Compound, Symmetry, Functional, Result, expt.
cubic CsNbN2, Fd-3m, HSE, theoretical minimum direct band gap 2.57 eV, -
monoclinic FePSe, P21/c, HSE, theoretical minimum direct band gap 2.16 eV, -
orthorhombic BaPbBr3Cl, Pmc21, PBE0, theoretical minimum direct band gap 4.86 eV; theoretical fundamental gap including spin–orbit effects 4.04 eV; crystal density 5.37 g/cm3, -
monoclinic vanadium dioxyfluoride, Cc, HSE, theoretical minimum direct band gap 3.53 eV, -
orthorhombic lead cyanamide, Pnma, HSE, theoretical minimum direct band gap 2.88 eV, -
tetragonal Cs2PbI2Br2, I4/mmm, HSE06+D3, theoretical minimum direct band gap 2.61 eV; crystal density 4.61 g/cm3; decomposition energy (negative if stable) 27 meV/atom, -
Cs2AlBrF4, P4/mmm, HSE, theoretical minimum direct band gap 5.74 eV, -
orthorhombic Ag2GeS3, Cmc21, r²SCAN, theoretical minimum direct band gap 1.14 eV, "smallest direct gap 2.13 eV (powder, UV-vis diffuse reflectance)"
orthorhombic NaLaO(OH)2, Fmmm, HSE, theoretical minimum direct band gap 4.61 eV; crystal density 3.77 g/cm3; decomposition energy (negative if stable) 104 meV/atom, -
Ba3Ga2Se6, C2/c, HSE, theoretical minimum direct band gap 2.93 eV, -
tetragonal sodium trifluoroberyllate, I-4, r2SCAN+rVV10, theoretical minimum direct band gap 7.67 eV, -
rhombohedral Na2Ba4O4(O2), R3m, HSE, theoretical minimum direct band gap 3.67 eV, -
NbS3-I, P-1, HSE, theoretical minimum direct band gap 1.43 eV, "NbS3 (type II, P21/m): band gap 0.38 eV (Peierls (CDW) gap 2Δ, below the Peierls transition, resistivity)"
rhombohedral InGeBr3, R-3, HSE, theoretical minimum direct band gap 3.35 eV, -
tetragonal Cs2CrSnCl6, I4/mmm, HSE, theoretical minimum direct band gap 1.64 eV, -
monoclinic tin monoxide, P21/c, r2SCAN+rVV10, theoretical minimum direct band gap 1.41 eV, SnO (P4/nmm): smallest direct gap 2.27 eV
monoclinic thallium antimony sulfide, P21/m, HSE, theoretical minimum direct band gap 1.70 eV; crystal density 5.96 g/cm3; decomposition energy (negative if stable) 27 meV/atom, "TlSbS2 (P-1): smallest direct gap 1.69 eV (300 K, reflectivity); TlSbS2 (weissbergite, P-1): density 6.1 g/cm³ (X-ray)"
cubic Rb2MgCdI6, Fm-3m, r2SCAN+rVV10, theoretical minimum direct band gap 0.95 eV, -
α-SnS, Pnma, HSE, theoretical minimum direct band gap 1.70 eV, smallest direct gap 1.3 eV (orthorhombic)
rhombohedral Sr2NiZrO6, R-3, HSE, theoretical minimum direct band gap 2.29 eV, -
orthorhombic lithium aluminum selenide, Pna21, HSE, theoretical minimum direct band gap 4.22 eV, "band gap 3.6 eV (powder, optical band gap)"
Sr2SnCl6, P-62m, HSE, theoretical minimum direct band gap 4.72 eV, -
TiGeO4, I-4m2, HSE, theoretical minimum direct band gap 4.28 eV, -
orthorhombic ytterbium(II) bromide, Pnnm, HSE, theoretical minimum direct band gap 3.18 eV, -
Bi2HgSe2Br4, C2/m, r²SCAN, theoretical minimum direct band gap 1.84 eV, -
monoclinic Na2TaSbO6, P21/c, r²SCAN, theoretical minimum direct band gap 3.74 eV, -
rhombohedral rubidium silanide, R3m, HSE, theoretical minimum direct band gap 3.68 eV, -
orthorhombic potassium metasilicate, Cmcm, HSE, theoretical minimum direct band gap 5.79 eV, -
Na3OCl, Pm-3m, HSE, theoretical minimum direct band gap 3.63 eV, -
orthorhombic lithium trifluoroberyllate, Fmmm, HSE, theoretical minimum direct band gap 9.91 eV, -
tetragonal Li2CdZnP2, P-4m2, HSE, theoretical minimum direct band gap 1.88 eV, -
orthorhombic MgMnSeS, Pna21, HSE, theoretical minimum direct band gap 3.82 eV, -